Calculated properties

With PBEsol, we obtain for LiNbO3-type SnMnO3 (at 2.5 GPa) a mean atomic volume of 11.6 A^3/atom. Measurements on SnMnO3 (R-3) at ambient pressure find a volume of 12.02 Å³/atom (diffraction).